Simulation summary

Task: estimate the CHGNet 0.3.0 (machine-learned potential) result for L10 NiFe (-1% biaxial strain in the (001) plane) (remark: without LO-TO splitting).
Answer: maximum zone-center phonon frequency (no LO-TO splitting) 164 1/cm

Task: estimate the SevenNet-0 (machine-learned potential) result for cubic PtPdSi [F-43m, cubic] (on the lattice of PtNiSi) (remark: without LO-TO splitting).
Answer: maximum zone-center phonon frequency (no LO-TO splitting) 365 1/cm

Q: What does PBE give for tetragonal scandium tantalate [I-4m2, tetragonal] (on the lattice of YTaO4) (remark: without LO-TO splitting)?
A: The maximum zone-center phonon frequency (no LO-TO splitting) is 598 1/cm.

Q: What does PBEsol give for Cu2ZnGeTe4 [I-42m] (+1.5% uniaxial strain along [001]) (remark: without LO-TO splitting)?
A: The maximum zone-center phonon frequency (no LO-TO splitting) is 220 1/cm.

Task: estimate the PBEsol result for KTaO3 [Pm-3m] (+0.8% biaxial strain in the (111) plane) (remark: doubtful; without LO-TO splitting).
Answer: maximum zone-center phonon frequency (no LO-TO splitting) 524 1/cm
In the lab, unstrained KTaO3 (Pm-3m) shows a highest zone-centre phonon of 546 cm⁻¹ (single crystal, 300 K, hyper-Raman scattering).

Q: What does PET-OMAD-S (machine-learned potential) give for K2NiF4-type Sr2ZrO4 (remark: without LO-TO splitting)?
A: The maximum zone-center phonon frequency (no LO-TO splitting) is 588 1/cm.

Q: What does r2SCAN give for B2 ZrRu (-1.2% biaxial strain in the (001) plane) (remark: without LO-TO splitting)?
A: The maximum zone-center phonon frequency (no LO-TO splitting) is 194 1/cm.

Task: estimate the EAM (force field) result for orthorhombic TiW [Cmmm, orthorhombic] (+2.4% uniaxial strain along [001]) (remark: without LO-TO splitting).
Answer: maximum zone-center phonon frequency (no LO-TO splitting) 264 1/cm

Task: estimate the SevenNet-l3i5 (machine-learned potential) result for rhombohedral AgYSTe [R3m, rhombohedral] (remark: without LO-TO splitting).
Answer: maximum zone-center phonon frequency (no LO-TO splitting) 202 1/cm

Q: What does LDA give for alpha-SnSe [Pnma] (-2.4% biaxial strain in the (100) plane) (remark: without LO-TO splitting)?
A: The maximum zone-center phonon frequency (no LO-TO splitting) is 175 1/cm.

Q: What does PET-OMat-S (machine-learned potential) give for δ′-niobium nitride [P63/mmc, hexagonal] (+1% biaxial strain in the (0001) plane, other dimensions held) (remark: without LO-TO splitting)?
A: The maximum zone-center phonon frequency (no LO-TO splitting) is 630 1/cm.

Task: estimate the PBEsol result for rhombohedral CdInGaO4 [R3m, rhombohedral] (remark: without LO-TO splitting).
Answer: maximum zone-center phonon frequency (no LO-TO splitting) 603 1/cm